Computed values

We ran PET-OMat-S (machine-learned potential) on Pd3NiSi2 (P-4m2) and found that its compression modulus is 157 GPa.

We ran PBEsol on Ir₂LaB₂C (I4/mmm, tetragonal) and found that its heat of formation is -0.57 eV per atom.

When Mo₂MgO₄ (Fd3̄m, cubic) is calculated with PET-MAD-S 1.6 (machine-learned potential), the atomic volume is 11.1 Å³/atom.

When SrBa₃Ge₂Te₈ (Pm, monoclinic) is calculated with r2SCAN, the heat of formation is -1.22 eV per atom.

When Al₂NP (R3m, rhombohedral) (under biaxial strain of -4.5% in the (0001) plane) is calculated with HSE06, the strain-induced change in total energy is 51.72 meV atom⁻¹ and the average in-plane stress (σxx + σyy)/2 (tensile > 0) is -14.09 GPa.

When Hg₃Mg₂STe₄ (R3m, rhombohedral) is calculated with r2SCAN, the heat of formation is -0.52 eV per atom.

When Ag2HgGeTe2S2 (C2) is calculated with vdW-DF, the atomic volume is 29.2 Å³/atom.

We ran r2SCAN on Al₄PAsSb₂ (Pmm2, orthorhombic) and found that its atomic volume is 25.3 Å³/atom.

We ran rev-vdW-DF2 on Ti₂Nb₂C₃ (R3m, rhombohedral) and found that its mean density of states in a window of roughly ±0.2 eV centred on EF is 0.493 states/eV per atom.

When Sn₂CuAg (P4/mmm, tetragonal) is calculated with r2SCAN+SOC, the atomic volume is 20.1 Å³/atom.

When Ti3W3Si4 (Amm2) is calculated with HSE06, the theoretical VBM–CBM gap is 0.00 eV.

We ran PBEsol on WNb2C3 (Amm2) and found that its heat of formation is -0.20 eV per atom.

We ran r2SCAN on PtSrSb (P6̄m2, hexagonal) and found that its ab-plane ρ × λ is 13.67 10⁻¹⁶ Ω m² and its ρ × λ parallel to the c axis is 27.71 10⁻¹⁶ Ω m².

When ordered Ge₀.₆Si₀.₄ (I4₁/amd, tetragonal) is calculated with optB88-vdW, the atomic volume is 22.6 Å³/atom.

When Zn₃Hg₂Se₂Te₃ (R3m, rhombohedral) is calculated with r2SCAN, the density ρ is 6.553 g/cm³, the mean NN distance is 2.592 angstrom, the a-axis length is 4.330 angstrom, the unit-cell edge length c is 53.27 angstrom and the average distance from the Hg site to its 4 nearest neighbors is 2.749 angstrom.

We ran PET-MAD-S 1.6 (machine-learned potential) on GaAlPSb (Pmc2₁, orthorhombic) and found that its compression modulus is 63 GPa.

Experimentally, Ge2N2O (Cmc21) has a = 9.312, b = 5.755, c = 5.105 Å (time-of-flight neutron diffraction, on the paper's own axes). We ran r2SCAN on Ge2N2O (Cmc21) (+1% uniaxial strain along [010]) and found that its a-axis length is 9.308 angstrom, its b-axis lattice constant is 5.832 angstrom, its unit-cell edge length c is 5.121 angstrom, its density ρ is 4.522 g/cm³, its mean NN distance is 1.784 angstrom and its distance from oxygen to the closest atom in its first coordination shell is 1.758 angstrom.

We ran PET-OMAD-S (machine-learned potential) on HfSi₂GeO₈ (Cmmm, orthorhombic) and found that its modulus of rigidity (Hill average) is 143.5 GPa, its modulus of elasticity (Hill average) is 362.1 GPa, its Poisson's ratio (Voigt–Reuss–Hill average) is 0.261, its speed of sound (longitudinal, polycrystalline) is 8.315 km/s, its transverse wave speed cT in a polycrystalline solid is 4.727 km/s and its elastic Debye temperature θD is 741.9 K.

We ran HSE06 on AlCoMn₂ (F4̄3m, cubic) (+1.5% shear deformation between [110] and [001]) and found that its theoretical VBM–CBM gap is 0.00 eV.

We ran PET-OMAD-S (machine-learned potential) on Sn₂Ru (I4/mcm, tetragonal) (+2% (110) biaxial strain, out-of-plane dimension fixed) and found that its lowest zone-centre optic mode frequency (negative when imaginary) is 76.32 cm⁻¹.

When InS (Pnnm) is measured, the band gap is 1.9 eV (single crystal, 300 K, optical measurements). When InS (Pnnm, orthorhombic) is calculated with PBEsol (remark: doubtful: it relaxed to a cell whose proportions differ from the given one's by over 8%), the theoretical VBM–CBM gap is 0.80 eV.

When PbSi₂Ge₃ (P3m1, trigonal) is calculated with PET-OMAD-S (machine-learned potential), the elastic stiffness c44 is 22.29 GPa, the Poisson's ratio (Voigt–Reuss–Hill average) is 0.304, the speed of sound (longitudinal, polycrystalline) is 4.142 km/s, the transverse wave speed cT in a polycrystalline solid is 2.196 km/s and the elastic Debye temperature θD is 252.4 K.

When Ca3SeTe2 (Immm) is calculated with r2SCAN, the atomic volume is 30.3 Å³/atom.

We ran SevenNet-l3i5 (machine-learned potential) on Ga₃InSc₂N₆ (Pm, monoclinic) and found that its heat of formation is -0.59 eV per atom.

When Sn₂InFe₃ (P6/mmm, hexagonal) is calculated with rev-vdW-DF2 (remark: not the ground state), the mean density of states in a window of roughly ±0.2 eV centred on EF is 0.612 states/eV per atom, the near-EF spin polarization is -28.84 % and the largest on-site spin moment is 1.813 μ_B.

When YPb2NbO6 (C2/m) is calculated with SevenNet-0 (machine-learned potential), the heat of formation is -2.28 eV per atom.

We ran r2SCAN on CdMg₃TeS₃ (R3m, rhombohedral) and found that its ε(0) is 7.4.

We ran PET-OMat-S (machine-learned potential) on Al₆CoSr (P4/mmm, tetragonal) and found that its atomic volume is 19.2 Å³/atom.

When Y₄O (Pm3̄m, cubic) is calculated with optB88-vdW, the atomic volume is 23.9 Å³/atom.

We ran HSE06 on K2NiF4-type ZnRb₂F₄ (I4/mmm, tetragonal) and found that its theoretical direct band gap is 7.905 eV.

We ran r2SCAN on Mo₃Si₄ (I4/mmm, tetragonal) and found that its electron-phonon resistivity at 300 K is 37.4 μΩ cm.

We ran PBEsol on NiSrSiN (P4/nmm, tetragonal) and found that its heat of formation is -0.88 eV per atom.